DFT results

According to HSE06, cesium nonachlorodibismuthate (#164) has a calculated VBM–CBM gap of 3.84 eV. As measured, Cs3Bi2Cl9 (Pnma) has an optical gap of 3.02 eV (UV-vis absorption).